According to DFT (PBEsol), monoclinic palladium diphosphide (space group C2/c) (+1.5% (001) biaxial strain, out-of-plane dimension fixed) has a calculated band gap of 0.31 eV. In experiments on unstrained PdP2 (C2/c), the band gap is 0.65 eV.
At the DFT (PBE) level, Ti2Nb3N5 (space group R-3m) shows a formation energy of -1.27 eV/atom.
At the GFN1-xTB (tight binding) level, hexagonal close-packed elemental ruthenium shows a volume of 14.1 Å³/atom. Experimentally, it has a volume of 13.57 Å³/atom (diffraction).
According to SevenNet-l3i5+D3(BJ) (machine-learned potential), orthorhombic TaNbV2O10 (space group Amm2) (+3% biaxial strain parallel to (001)) has a volume of 16.7 Å³/atom.
According to DFT (PBE), orthorhombic silver iron oxide (space group Cmcm) (+3% [100] uniaxial strain) has a longest distance from O to its first shell of neighbours of 2.098 Å and a mean transverse strain of -0.701 %.
At the PET-MAD-S 1.6 (machine-learned potential) level, monoclinic ordered Si1.5Ge0.5C (space group Cm) shows a formation energy of 0.13 eV/atom.
According to DFT-LDA, RbBiO3 (space group Pm-3m) has a volume of 15.3 Å³/atom.
According to PET-OMAD-S (machine-learned potential), rhombohedral Sn2Si3CGe4 (space group R3m) (+1.5% biaxial strain parallel to (0001)) has a volume of 21.9 Å³/atom.
According to DFT-LDA, WMoSe4 (space group P-6m2) (-2.4% biaxial strain in the (0001) plane) has a calculated smallest direct gap of 1.587 eV. Experimentally, unstrained WMoSe4 (alloy, P63/mmc) has a smallest direct gap of 1.56 eV (optical absorption at room temperature).
According to DFT (PBE), rhombohedral In2GaAl2N5 (space group R3m) has a lattice constant a of 3.307 Å, a lattice constant c of 41.05 Å, a density of 5.426 g/cm³ and a mean distance to the nearest neighbour of 1.966 Å.
At the DFT (PBEsol) level, VNb2TaO8 (space group Cmmm) shows a density of states within about 0.4 eV of the Fermi level of 0.418 states/eV per atom, a spin polarisation near the Fermi level of 31.27 % and a largest spin moment on one atom of 1.593 μB.
According to optB88-vdW, hexagonal NiIn2SnO6 (space group P-6m2) has a volume of 13.0 Å³/atom.
According to revPBE+D3(BJ)+U, tetragonal LiAuO (space group I4/mmm) has a hole mass (harmonic mean over directions) of 1.827 m_e.
According to DFT-LDA, trigonal Tl2Ga2SSe3 (space group P3m1) (at 1.5 gigapascals) has a volume of 24.6 Å³/atom.
At the optB88-vdW level, Cu3CdGe4O8 (space group Pm) shows a density of states within about 0.4 eV of the Fermi level of 0.478 states/eV per atom.
At the DFT (PBE) level, RuCoIrSi6 (space group I4mm) shows a formation energy of -0.40 eV/atom.
At the DFT (PBE) level, rhombohedral Sc5Y2N7 (space group R-3m) shows a density of 4.777 g/cm³, a mean distance to the nearest neighbour of 2.304 Å, a lattice constant a of 3.277 Å, a lattice constant c of 56.15 Å and a mean distance from the Y site to its 6 nearest neighbours of 2.384 Å.
At the DFT (PBEsol) level, WN (space group P63/mmc) (+2.25% uniaxial strain along [1-100]) shows a density of states within about 0.2 eV of the Fermi level of 0.323 states/eV per atom.
According to EAM (force field), orthorhombic Fe2Pt3Ni3 (space group Cmmm) (ε = +3% along [010], all other strain components zero) has an energy relative to the unstrained cell of 7.910 meV/atom and a uniaxial stress, positive in tension of 6.852 GPa.
According to DFT (PBEsol), tetragonal Ba2TaSnO6 (space group P4/mmm) (+1.2% biaxial strain parallel to (001)) (remark: doubtful) has a density of states within about 0.2 eV of the Fermi level of 0.100 states/eV per atom.
According to DFT (PBE), rhombohedral HgSnSe2 (space group R-3m) has a density of 7.672 g/cm³, a mean distance to the nearest neighbour of 2.955 Å, a lattice constant a of 4.197 Å, a lattice constant c of 20.31 Å and a mean distance from the Hg site to its 6 nearest neighbours of 2.955 Å.
At the DFT (PBE) level, cubic Li2Co3B (space group P4332) shows a volume of 10.4 Å³/atom.
According to PET-OMAD-S (machine-learned potential), orthorhombic CuGaAsCl (space group I212121) (at 2 gigapascals) has a volume of 20.7 Å³/atom.
At the EAM (force field) level, tetragonal Fe6CoPt (space group P4/mmm) (-3.6% [110] uniaxial strain) shows a volume of 11.4 Å³/atom.
According to DFT (PBEsol), orthorhombic RuIrPtNi (space group Pmmm) has a volume of 13.3 Å³/atom.
According to MACE-MPA-0 (machine-learned potential), hexagonal ordered Si0.5Ge0.5 (space group P-6m2) (-1.5% (10-10) biaxial strain, out-of-plane dimension fixed) has an energy relative to the unstrained cell of 6.417 meV/atom and a mean in-plane stress, positive in tension of -3.262 GPa.
At the MACE-MPA-0 (machine-learned potential) level, monoclinic Al4PAs2Sb (space group Pm) shows a lowest optical phonon at the zone centre (negative if imaginary) of 72.65 cm⁻¹.
At the DFT (PBEsol) level, tetragonal SnPbS2 (space group P4/nmm) shows a volume of 24.6 Å³/atom.
According to DFT (PBE), rhombohedral ordered CdSe0.5Te0.5 (space group R-3m) (lattice fixed to that of Sn2SeTe) (remark: without LO-TO splitting) has a highest zone-center phonon frequency of 97 cm-1.
According to DFT (PBE), trigonal BaSi2 (space group P-3m1) has a volume of 25.7 Å³/atom. Experiment gives it a volume of 25.20 Å³/atom (diffraction).
According to TPSS, SnNiPF (space group P4/mmm) (at 12 GPa) has a density of states within about 0.2 eV of the Fermi level of 0.813 states/eV per atom, a mean Fermi velocity of 2.627 10⁵ m/s, a spin polarisation near the Fermi level of -78.41 % and a largest spin moment on one atom of 0.663 μB.
At the DFT (PBEsol) level, strontium acetylide-I (-1.5% [110] uniaxial strain) shows a volume of 18.5 Å³/atom. Measurements on unstrained SrC2 (I4/mmm) find a volume of 19.09 Å³/atom (diffraction).